DFT results

NbW2Mo2 (Fmmm), (010) surface, 9.0 Å film | PW91 | theoretical band gap: 0.00 eV
Sb2S2BrI (Pmn21), sheet, 2 layers | DFT-LDA | theoretical band gap: 1.54 eV
As$_{2}$In$_{4}$NP (Cm), (010) face, slab thickness = 8.3 Å | GGA-PBE | theoretical band gap: 0.77 eV
ordered Mg$_{0.5}$Cd$_{0.5}$Te (I$\bar{4}$2d), (110) face, slab thickness = 4.6 Å | HSE06@PBE | theoretical band gap: 3.11 eV
barium tellurite (BaTeO$_{3}$) (P2$_{1}$/m) | HSE06 hybrid DFT | theoretical band gap: 3.54 eV [measured: optical gap = 3.8 eV (from a Tauc plot for direct transitions, at an unstated temperature, by diffuse reflectance, on a powder)]
Al$_{2}$C$_{2}$TiW$_{3}$ (P3m1), (11$\bar{2}$0) face, slab thickness = 6.0 Å | GGA-PBEsol | theoretical band gap: 0.00 eV
Na4BiSb3Se8 (R-3m) | revPBE+D3(BJ) | theoretical band gap: 0.99 eV
ordered HfSe$_{0.75}$S$_{1.25}$ (Cm), nanosheet, 3 ML | r²SCAN+rVV10 | theoretical band gap: 1.02 eV
As2Te3 (C2/m) | r²SCAN+rVV10 | theoretical band gap: 0.20 eV [measured: band gap = 1.0 eV (monoclinic, 0 K)]
AsGaInN (Pmm2) | GGA-PBE | theoretical band gap: 0.00 eV
indium (In) (R$\bar{3}$m), (10$\bar{1}$1) face, slab thickness = 5.8 Å | r²SCAN+D3(BJ) | theoretical band gap: 0.00 eV [measured: bulk In (I4/mmm): band gap = 0 eV (a metal, no gap)]
ordered AgAl$_{0.25}$Ga$_{0.75}$O$_{2}$ (R$\bar{3}$m) | LAK | theoretical band gap: 1.56 eV